PtAu2Zn in P4mm was studied in DFT (PBEsol), where its density of states within about 0.4 eV of the Fermi level equals 0.305 states/eV per atom.

Within DFT (PBEsol), the Mg_Ge^{×} defect in MgRu2Ge2 in P4/mbm (30-atom supercell) is found to have a density of states within about 0.4 eV of the Fermi level of 0.401 states/eV per atom.

Within hybrid DFT (HSE06), HfAlC2 in P4/mmm is found to have a density of states within about 0.4 eV of the Fermi level of 0.453 states/eV per atom.

Within r2SCAN+SOC, Ag substituting for Pt (site 1 of 3) in Na3Pt10Si5 in R32 (1 in 20) is found to have a density of states within about 0.4 eV of the Fermi level of 0.287 states/eV per atom.

Within DFT (PBEsol), the Ga_Al defect (site 1 of 3) in Ag5Al3 in R3m (substituted fraction x = 1/12) is found to have a density of states within about 0.4 eV of the Fermi level of 0.279 states/eV per atom.

Within rVV10, the Bi_Te defect in AuTeH in P-1 (substituted fraction x = 1/12) is found to have a density of states within about 0.4 eV of the Fermi level of 0.142 states/eV per atom.

Within DFT (r2SCAN), the K_Ba defect in BaCaCuO3 in P-1 (substituted fraction x = 1/6) is found to have a density of states within about 0.4 eV of the Fermi level of 0.103 states/eV per atom.

The V_S^{×} defect (site 2 of 2) in Y8CSe3S4 in R-3m (32-atom supercell) was studied in hybrid DFT (HSE06), where its density of states within about 0.4 eV of the Fermi level equals 0.325 states/eV per atom.

The Sb_Ge defect in ordered Ge0.125Si0.875 in R-3m (+0.8% biaxial strain in the (0001) plane (cubic {111}), 1 in 4 substituted) was studied in hybrid DFT (HSE06), where its density of states within about 0.4 eV of the Fermi level equals 0.367 states/eV per atom.

Within DFT (PBEsol), the Mg_Zn^{×} defect in Sr3Mg9Zn2 in Immm (42-atom supercell) is found to have a density of states within about 0.4 eV of the Fermi level of 0.623 states/eV per atom.

A neutral Si vacancy (next to 4 Si, 2 Ti and 2 Zr) in ZrTiCu2Si4 in P4mm (32-atom cell) was studied in DFT (PBEsol), where its density of states within about 0.4 eV of the Fermi level equals 0.442 states/eV per atom.

Within hybrid DFT (HSE06), Ta6MoC7 in C2/m is found to have a density of states within about 0.4 eV of the Fermi level of 0.271 states/eV per atom.

Within OFR2, BaAg4As2 in P42/mnm is found to have a density of states within about 0.4 eV of the Fermi level of 0.226 states/eV per atom.

Within hybrid DFT (HSE06), S substituting for C (next to 6 V) in NbVC in P3m1 (1 in 12) is found to have a density of states within about 0.4 eV of the Fermi level of 0.354 states/eV per atom.

TaCo2Al in Fm-3m was studied in rev-vdW-DF2, where its density of states within about 0.4 eV of the Fermi level equals 0.560 states/eV per atom, its spin polarisation near the Fermi level equals -2.51 % and its largest spin moment on one atom equals 0.978 μB. As measured, TaCo2Al (Fm-3m) has an ordered moment of 0.75 μB (for Co).

A neutral Pt vacancy (next to 8 Al, 1 Ni and 5 Pt) in IrPt2Ni3Al6 in P4mm (48-atom cell) was studied in hybrid DFT (HSE06) (remark: doubtful: a reported test of magnetic order or of stability may not show what is said of it), where its density of states within about 0.4 eV of the Fermi level equals 0.269 states/eV per atom.